Computed values

monoclinic SnGe3Se4 (space group Cm, no. 8) was studied in PBEsol, where its density equals 5.901 g cm⁻³, its mean nearest-neighbor separation equals 2.698 Å, its a-axis lattice constant equals 11.38 Å, its b equals 7.990 Å, its unit-cell edge length c equals 4.039 Å and its angle between the a and c axes of the conventional cell equals 91.09 °. trigonal B2AsSb (space group P3m1, no. 156) was studied in GW (G₀W₀@PBE), where its calculated direct gap Eg,dir equals 1.761 eV. orthorhombic Sn2GeSi (space group Pmm2, no. 25) was studied in r²SCAN (remark: doubtful), where its mean density of states in a window of roughly ±0.2 eV centred on EF equals 0.042 states/eV per atom. Measurements on unstrained NiSi (Pnma) find a volume of 12.15 Å³/atom (diffraction). orthorhombic nickel monosilicide (space group Pnma, no. 62) (ε_[001] = +1.2%, uniaxial) was studied in PBE, where its volume equals 12.3 Å3/atom. cubic aluminum antimonide ((001) in-plane biaxial strain of -3.6%, no out-of-plane cell relaxation) was studied in r²SCAN, where its lowest zone-centre optic mode frequency (negative when imaginary) equals 340.2 cm⁻¹. rhombohedral Ba3Mg2CdB3O9F3 (space group R3, no. 146) was studied in SevenNet-0 (machine-learned potential), where its formation energy per atom equals -2.82 eV/atom. Within PET-OMAD-S (machine-learned potential), trigonal Cd2ZnSeTe2 (space group P3m1, no. 156) (-0.75% isotropic strain within the (0001) plane) (remark: without LO-TO splitting) is found to have a top zone-centre optical mode of 191 cm⁻¹. Within PBEsol, trigonal CdMnTe2 (space group P-3m1, no. 164) is found to have a mean density of states in a window of roughly ±0.2 eV centred on EF of 0.429 states/eV per atom, a mean magnitude of the group velocity on the Fermi surface of 3.823 10⁵ m/s, a spin polarization ratio near the Fermi energy of -7.66 % and a largest local magnetic moment (spin contribution) of 4.092 μ_B. monoclinic SnSi9C2 (space group Cm, no. 8) (ε_[010] = -1%, uniaxial) was studied in LDA, where its volume equals 16.9 Å3/atom. A sheet of Sb2STe2 (+1.5% biaxial strain in its plane) was studied in LAK (remark: doubtful), where its VBM depth below vacuum equals 6.15 eV. Within PBEsol, hexagonal Sc2InGaO6 (space group P-6m2, no. 187) is found to have a volume of 11.9 Å3/atom. tetragonal MgSn2ZnO4 (space group P4/nmm, no. 129) (4 GPa) was studied in PBE+D3(BJ), where its reciprocal of the direction-averaged inverse hole effective mass equals 0.662 m₀. cubic Li3Cd (space group Fm-3m, no. 225) was studied in LDA, where its elastic stiffness coefficient c44 equals 26.79 GPa and its Voigt-Reuss-Hill Poisson ratio ν_VRH equals 0.322. Within MACE-MPA-0 (machine-learned potential), CdHgSeTe (space group P3m1) is found to have a formation energy per atom of -0.36 eV/atom. MnFeCo3Pd3 (space group R-3m) was studied in PBE, where its mean density of states in a window of roughly ±0.2 eV centred on EF equals 0.967 states/eV per atom, its spin polarization ratio near the Fermi energy equals -54.68 % and its largest local magnetic moment (spin contribution) equals 3.384 μ_B. paraelectric hexagonal YGaO3 was studied in PBE, where its reciprocal of the direction-averaged inverse hole effective mass equals 1.185 m₀, its shear modulus (VRH average) equals 70.44 GPa, its Hill-averaged Young's modulus equals 184.2 GPa, its elastic stiffness coefficient c11 equals 231.4 GPa and its elastic stiffness coefficient c12 equals 105.9 GPa. monoclinic LuScAl2O6 (space group P21/c, no. 14) was studied in PBEsol0, where its calculated direct gap Eg,dir equals 5.303 eV. ScInAl2As4 (space group P3m1) (-0.75% biaxial strain in the (0001) plane) was studied in PET-OMAD-S (machine-learned potential), where its volume equals 25.1 Å3/atom. Within r²SCAN, monoclinic CaMnSi3O8 (space group Pc, no. 7) is found to have a magnetic moment of 0.39 μ_B/atom. Within PBE, tetragonal SLAO (space group I4mm, no. 107) is found to have a calculated direct gap Eg,dir of 3.320 eV. rhombohedral ReSSe (space group R3m, no. 160) was studied in PBE, where its mean density of states in a window of roughly ±0.2 eV centred on EF equals 0.680 states/eV per atom and its mean magnitude of the group velocity on the Fermi surface equals 3.568 10⁵ m/s. Within PBE, a two-dimensional crystal of arsenic selenide (in-plane uniaxial ε = +2.4%, ⊥ shortest lattice translation, other dimensions kept constant) is found to have a strain energy per atom of 1.088 meV per atom and an in-plane uniaxial stress (+ tensile, − compressive) of 0.424 N/m. HfVO4 (space group Cmmm) (-1% uniaxial strain along [001]) was studied in PBE, where its volume equals 11.4 Å3/atom. Within rigid-ion Morse (force field), trigonal SnSi3O8 (space group P3, no. 143) (+3% isotropic strain within the (0001) plane) is found to have a strain energy per atom of 13.05 meV per atom and an average of the two in-plane principal stresses (tension taken as positive) of 3.594 GPa. trigonal GaBSb2 (space group P3m1, no. 156) was studied in PBEsol, where its formation energy per atom equals 0.31 eV/atom. When CoGe (P213) is measured, a = 4.64 Å (295 K, powder X-ray diffraction). When CoGe (Ni3Sn4 type, C2/m) is measured, the density is 8.24 g/cm³ (pycnometric). B20 CoGe (space group P213) was studied in LDA, where its a-axis lattice constant equals 4.532 Å, its density equals 9.386 g cm⁻³ and its mean nearest-neighbor separation equals 2.344 Å. As measured, BiF3 (Fm-3m) has a formation enthalpy of -904 kJ/mol (cubic). cubic bismuth trifluoride was studied in PBEsol, where its formation energy per atom equals -2.24 eV/atom. Within SCAN, trigonal Hg2SbBr (space group P3m1, no. 156) (at the lattice parameters of Hg2BiBr) is found to have a mean density of states in a window of roughly ±0.2 eV centred on EF of 0.362 states/eV per atom and a mean magnitude of the group velocity on the Fermi surface of 6.430 10⁵ m/s. Within PBEsol, rhombohedral In2GaAlO6 (space group R3, no. 146) (-4.5% isotropic strain within the (0001) plane) is found to have an a-axis lattice constant of 4.975 Å, a unit-cell edge length c of 14.13 Å, a density of 6.947 g cm⁻³, a mean nearest-neighbor separation of 1.918 Å, a shortest bond length from Al to its first coordination sphere of 1.853 Å and a longest Al bond length in the first coordination shell of 1.956 Å. A two-dimensional crystal of Mo3ReS8 (under an in-plane biaxial strain of +1%) was studied in PBE, where its mean density of states in a window of roughly ±0.2 eV centred on EF equals 0.339 states/eV per atom. Experiment gives CaZn2Sb2 (P-3m1) a band gap of 0.26 eV (polycrystal, thermal gap from the Seebeck maximum). trigonal CaZn2Sb2 (space group P-3m1, no. 164) was studied in r²SCAN (remark: doubtful: the gap is so narrow that the bands may be crossed or inverted), where its calculated direct gap Eg,dir equals 0.116 eV. Within PBEsol, trigonal Ge7C (space group P3m1, no. 156) (remark: doubtful: the k-mesh, or the interpolation on it, may be too coarse) is found to have a mean density of states in a window of roughly ±0.2 eV centred on EF of 0.112 states/eV per atom.